Simulation summary

Formula  Space group  System  experiment  Method  Remark  Result
Mg3CuO4  Pm-3m  +1% biaxial strain in the (001) plane  -  LDA (VWN)  -  density of states within about 0.2 eV of the Fermi energy 0.171 states/eV per atom
rock-salt zirconium(III) nitride  -  +1.5% biaxial strain in the (110) plane  -  DFT (LDA)  -  density of states within about 0.2 eV of the Fermi energy 0.333 states/eV per atom; avg. Fermi velocity vF 10.01 10⁵ m/s
Mo1 Si6 Ta1 V1  P2  -2.4% biaxial strain in the (001) plane  -  AM05  -  density of states within about 0.2 eV of the Fermi energy 0.351 states/eV per atom
gamma-nickel  -  -  ordered moment = 0.6 μB (for Ni, reduced to saturation at 0 K)  DFT (PBE)  -  density of states within about 0.2 eV of the Fermi energy 1.583 states/eV per atom; avg. Fermi velocity vF 2.950 10⁵ m/s; spin polarisation in the vicinity of the Fermi level -78.46 %; maximum local spin moment 0.674 μB
ω-Nb  P6/mmm  -  -  DFT (PBE)  -  density of states within about 0.2 eV of the Fermi energy 0.994 states/eV per atom; avg. Fermi velocity vF 4.500 10⁵ m/s
B2 Fe1 Ni1  Pmn21  -  -  DFT (r2SCAN)  doubtful  density of states within about 0.2 eV of the Fermi energy 0.314 states/eV per atom
Pb1 Sn1  R-3m  +3% biaxial strain in the (10-10) plane  -  DFT (PBE)  -  density of states within about 0.2 eV of the Fermi energy 0.555 states/eV per atom; avg. Fermi velocity vF 12.31 10⁵ m/s; average in-plane stress (σxx + σyy)/2 (tensile > 0) 0.926 GPa
Ag3 Al1  Pm-3m  -  -  WC  -  density of states within about 0.2 eV of the Fermi energy 0.291 states/eV per atom; avg. Fermi velocity vF 12.05 10⁵ m/s
SnGe  I-4m2  -  -  DFT (r2SCAN)  -  density of states within about 0.2 eV of the Fermi energy 0.401 states/eV per atom; avg. Fermi velocity vF 13.07 10⁵ m/s
Co2 Mn2 N1  P4/mmm  -1% biaxial strain in the (110) plane  -  AM05  -  density of states within about 0.2 eV of the Fermi energy 1.308 states/eV per atom; spin polarisation in the vicinity of the Fermi level 11.19 %; maximum local spin moment 1.804 μB
Al1 Cu1 Nb2  Pmmm  -  -  SCAN  -  density of states within about 0.2 eV of the Fermi energy 0.553 states/eV per atom; avg. Fermi velocity vF 4.281 10⁵ m/s
Cu1 O2 Sr1  Cmcm  -1.5% biaxial strain in the (001) plane, other dimensions held  -  PBE+D3(BJ)  -  density of states within about 0.2 eV of the Fermi energy 0.174 states/eV per atom
Ga5 Mg1 P4  R3m  -  -  DFT (PBE)  -  density of states within about 0.2 eV of the Fermi energy 0.273 states/eV per atom
Ge1 In1 Sb1 Se4  I-4m2  -  -  rev-vdW-DF2  doubtful  density of states within about 0.2 eV of the Fermi energy 0.172 states/eV per atom
I1 In2 P1  R-3m  at 4.5 GPa  -  DFT (PBE)  -  density of states within about 0.2 eV of the Fermi energy 0.442 states/eV per atom; avg. Fermi velocity vF 7.073 10⁵ m/s
N5 Nb1 Ti3 Zr1  I4mm  +2.4% biaxial strain in the (001) plane  -  LAK  -  density of states within about 0.2 eV of the Fermi energy 0.428 states/eV per atom
rhombohedral Sb  R-3m  +2.25% biaxial strain in the (0001) plane  -  PW91  doubtful  density of states within about 0.2 eV of the Fermi energy 0.087 states/eV per atom
WNbCN  Pm  -  -  DFT (LDA)  -  density of states within about 0.2 eV of the Fermi energy 0.522 states/eV per atom
ordered Si0.5Ge0.5  I-4m2  on the lattice of SiSn  -  WC  -  density of states within about 0.2 eV of the Fermi energy 0.463 states/eV per atom
Bi1 Cl6 Cu1 Rb2  P4/mmm  -  -  DFT (PBE)  doubtful  density of states within about 0.2 eV of the Fermi energy 0.173 states/eV per atom
Ge4 Si1 Ta3  P-43m  -  -  DFT (PBE)  -  density of states within about 0.2 eV of the Fermi energy 0.699 states/eV per atom
Co1 S6 Sr2 W1  Fm-3m  at 4 GPa  -  rVV10  doubtful  density of states within about 0.2 eV of the Fermi energy 0.338 states/eV per atom; spin polarisation in the vicinity of the Fermi level 26.89 %
TiFe  Pm-3m  -  -  DFT (PBEsol)  -  density of states within about 0.2 eV of the Fermi energy 0.291 states/eV per atom; avg. Fermi velocity vF 4.695 10⁵ m/s
ordered EuZr0.5Ti0.5O3  P4/mmm  -  -  DFT (PBEsol)  doubtful  density of states within about 0.2 eV of the Fermi energy 0.553 states/eV per atom; spin polarisation in the vicinity of the Fermi level 79.36 %